Computed values

| compound | space group | case | method | remark | result | observed |
|---|---|---|---|---|---|---|
| Nb2TiWO8 | Cm | external pressure of 6 GPa | PET-OMat-S (machine-learned potential) | - | volume 13.2 Å³ per atom | - |
| marcasite-type FeP2 | - | (001) in-plane biaxial strain of +4.5% | PBE | - | volume 13.7 Å³ per atom | - |
| Fe3Co3Ga2C | P4mm | under biaxial strain of +1% in the (001) plane, other dimensions fixed | PET-OMat-S (machine-learned potential) | - | energy relative to the unstrained cell 2.728 meV/atom; mean in-plane stress, positive in tension 3.804 GPa | - |
| defect chalcopyrite CdIn2Te4 | I-4 | +0.8% uniaxial strain along [001] | SevenNet-l3i5 (machine-learned potential) | - | volume 37.5 Å³ per atom | unstrained CdIn2Te4 (I-4): volume = 34.10 Å³/atom (diffraction) |
| CoSe | P63/mmc | external pressure of 2 GPa | PBEsol | - | lattice constant a 3.540 Å; lattice constant c 5.095 Å; density 8.283 g/cm³; mean distance to the nearest neighbour 2.408 Å | CoSe (NiAs type, P63/mmc) at ambient pressure: density = 7.65 g/cm³; CoSe (freboldite, P63/mmc) at ambient pressure: a = 3.61, c = 5.28 Å |
| In2GaAlAs4 | R3m | - | r²SCAN | - | theoretical band gap 0.42 eV | - |
| Hf2ZrNbO8 | Pmm2 | under biaxial strain of +1.6% in the (001) plane, other dimensions fixed | PBE | doubtful | density of states within about 0.4 eV of the Fermi level 0.300 states/eV per atom | - |
| Al4PAs2Sb | Pmm2 | - | PBEsol | - | lattice constant a 4.068 Å; lattice constant b 4.069 Å; lattice constant c 11.47 Å; density 3.589 g/cm³; mean distance to the nearest neighbour 2.466 Å | - |
| ordered Ge0.25Si0.75C | Cm | (001) in-plane biaxial strain of -1% | GFN1-xTB (tight binding) | - | volume 11.6 Å³ per atom | - |
| MgCdZn4O6 | P3m1 | - | PBEsol | - | theoretical band gap 0.35 eV | - |
| SbNbO4 | Cmmm | - | PBE | doubtful: it includes the strain energy of another functional's geometry | energy of formation -1.87 eV per atom | - |
| α-GeTe | R3m | external pressure of 2 GPa | HSE06 | - | theoretical band gap 0.70 eV | GeTe (R3m) at ambient pressure: optical gap = 0.5 eV |